First-principles data

| Crystal | Symmetry | Case | measured | Functional | Remark | Volume per atom [Å3/atom] |
|---|---|---|---|---|---|---|
| La2Rh4FeSb3 | P-4m2 | - | - | r2SCAN | - | 20.8 |
| HfZrO4 | Cmmm | - | - | PBEsol | - | 12.5 |
| CaPt2GeSi | P4/nmm | - | - | HSE06 | - | 18.1 |
| SrZn3Ga | I4mm | -0.75% biaxial strain parallel to (110) | - | WC | - | 18.8 |
| InMoN2 | Pmm2 | - | - | PET-MAD-S 1.6 (machine-learned potential) | doubtful: it relaxed to a cell whose proportions differ from the given one's by over 8% | 13.1 |
| GeSn4S7Se3 | P3m1 | - | - | rev-vdW-DF2 | - | 23.3 |
| Rh3Co4Ni | Pmm2 | - | - | SevenNet-0 (machine-learned potential) | - | 12.2 |
| B2 UAs | - | - | UAs (Fm-3m): volume 23.96 Å³/atom (diffraction) | LDA | - | 19.9 |
| PdPtB | P2/m | - | - | HSE06 | - | 12.8 |
| Ga2Al3N5 | Imm2 | - | - | r2SCAN | - | 10.8 |
| Cu2Se3 | R-3m | - | - | r2SCAN+D3(BJ) | - | 17.4 |
| LaYNi4Si4 | Cmmm | - | - | HISS | - | 15.3 |